Simulation summary

[r2SCAN+rVV10] NbTiMoS6 (P3m1): mean density of states in a window of roughly ±0.2 eV centred on EF = 0.454 states/eV per atom
[PET-OMat-S (machine-learned potential)] VPtGa (P6_3/mmc) (remark: not the ground state): VRH shear modulus G = 51.27 GPa, E_VRH = 139.2 GPa, elastic stiffness c11 = 277.6 GPa, elastic stiffness c12 = 158.9 GPa, elastic stiffness c13 = 98.37 GPa, elastic stiffness c33 = 228.8 GPa
[DFT (r2SCAN)] PtNi3Ge2 (P4mm): lattice parameter a = 3.573 angstrom, c lattice constant = 6.082 angstrom, D_calc = 11.04 g/cm^3, mean nearest-neighbour distance = 2.351 angstrom
[DFT (PBEsol)] BaYRe4P4 (P4/mmm), at 3 GPa: elastic stiffness c33 = 145.7 GPa, elastic stiffness c44 = 56.53 GPa, isotropic Poisson ratio (VRH) = 0.298, longitudinal wave velocity of the polycrystalline aggregate = 4.507 km/s, S-wave velocity of the polycrystalline material = 2.416 km/s, Debye temperature derived from elastic moduli = 308.7 K
[PET-OMat-S (machine-learned potential)] TiSiO4 (Pmmm), -3% biaxial strain in the (001) plane: cell volume per atom = 9 Å^3/atom
[DFT (PBEsol)] CaOF (C2/m), +1.2% biaxial strain in the (001) plane: CBM effective mass = 1.28 m_e
[hybrid DFT (HSE06)] HfZr2Pt2NiAl3 (Imm2): calculated Eg = 0.0 eV
[hybrid DFT (HSE06)] Mg2TlAl2 (P2/m): cell volume per atom = 21 Å^3/atom
[CHGNet 0.3.0 (machine-learned potential)] yttrium(III) sulfide (Fddd), (001) biaxial strain, ε = -1%: cell volume per atom = 26 Å^3/atom; vs measured: unstrained Y2S3 (P21/m): volume 23.57 Å³/atom (293 K, diffraction)
[hybrid DFT (HSE06)] AgAlO2 (P63/mmc), +4.5% shear strain between [0001] and [11-20]: calculated lowest direct band-gap energy E_dir = 4.204 eV, energy relative to the unstrained structure = 1.217 meV/atom, σ_shear = 0.767 GPa
[r2SCAN+D3(BJ)] Ba3LiMg4 (P4/mmm) (remark: doubtful: it includes the strain energy of another functional's geometry): ΔHf = 0.0 eV atom⁻¹
[PET-MAD-S 1.6 (machine-learned potential)] Sr3ZrTi2O9 (Cmmm), at 6 GPa: cell volume per atom = 12 Å^3/atom